Simulation summary

Calculations on PtNi3Ge2Si2 in Pm (+1% uniaxial strain along [010]) with GGA-PBEsol yield a unit-cell edge length a of 5.301 angstrom, a b of 3.477 angstrom, a lattice parameter c of 11.54 angstrom, a ρ of 8.940 g/cm^3, a mean nearest-neighbour distance of 2.330 angstrom and a shortest bond length from Ge to its first coordination sphere of 2.306 angstrom.
Calculations on Cd₅ZnTe₆ in P31m, #157 (under biaxial strain of -1% in the (0001) plane) with r²SCAN yield a unit-cell edge length a of 7.846 angstrom, a lattice parameter c of 7.569 angstrom, a ρ of 5.733 g/cm^3, a mean nearest-neighbour distance of 2.749 angstrom, a shortest bond length from Te to its first coordination sphere of 2.650 angstrom and a distance from Te to its farthest first-shell neighbor of 2.840 angstrom.
Calculations on Si5C3Ge2 in I-4m2 (at 6 GPa) with GGA-PBE yield a unit-cell edge length a of 3.317 angstrom, a lattice parameter c of 24.66 angstrom, a ρ of 3.938 g/cm^3, a mean nearest-neighbour distance of 2.034 angstrom, a shortest bond length from C to its first coordination sphere of 1.929 angstrom and a distance from C to its farthest first-shell neighbor of 1.944 angstrom.
Calculations on CuLaNCl in R3m, #160 (P = 1.5 GPa) with GGA-PBE yield a unit-cell edge length a of 3.974 angstrom, a lattice parameter c of 20.09 angstrom, a ρ of 4.567 g/cm^3, a mean nearest-neighbour distance of 2.042 angstrom, a shortest bond length from La to its first coordination sphere of 2.386 angstrom and a distance from La to its farthest first-shell neighbor of 2.386 angstrom.
Calculations on AlCl3 in C2/m (+1% biaxial strain in the (001) plane) with PBE+D3(BJ) yield a unit-cell edge length a of 5.991 angstrom, a b of 10.37 angstrom, a lattice parameter c of 6.145 angstrom, a ρ of 2.446 g/cm^3, a mean nearest-neighbour distance of 2.336 angstrom and a shortest bond length from Cl to its first coordination sphere of 2.336 angstrom. As measured, AlCl3 (C2/m) has a = 5.914, b = 10.234, c = 6.148 Å (diffraction structure refinement, on the paper's own axes). As measured, unstrained AlCl3 (D015, C2/m) has a density of 2.44 g/cm³.
Calculations on Co₆TiGe₆ in P6/mmm, #191 with GGA-PBEsol yield a unit-cell edge length a of 4.962 angstrom, a lattice parameter c of 7.641 angstrom, a ρ of 8.533 g/cm^3, a mean nearest-neighbour distance of 2.420 angstrom, a shortest bond length from Ge to its first coordination sphere of 2.380 angstrom and a distance from Ge to its farthest first-shell neighbor of 2.565 angstrom.
Calculations on Mn3Ni3Sn2 in Amm2 (-2.4% biaxial strain in the (001) plane) with GGA-PBEsol yield a unit-cell edge length a of 4.100 angstrom, a b of 5.209 angstrom, a lattice parameter c of 9.572 angstrom, a ρ of 9.395 g/cm^3, a mean nearest-neighbour distance of 2.495 angstrom and a shortest bond length from Ni to its first coordination sphere of 2.480 angstrom.
With GGA-PBEsol, we obtain for dicopper tin trisulfide in Cc, #9 a unit-cell edge length a of 6.595 angstrom, a b of 11.42 angstrom, a lattice parameter c of 6.620 angstrom, a ρ of 4.840 g/cm^3, a mean nearest-neighbour distance of 2.295 angstrom and a cell angle beta (conventional cell) of 109.7 degrees. Measurements on it find a = 6.66, b = 11.54, c = 6.66 Å (powder, XRD, on the paper's own axes) and a density of 4.708 g/cm³ (monoclinic, X-ray density).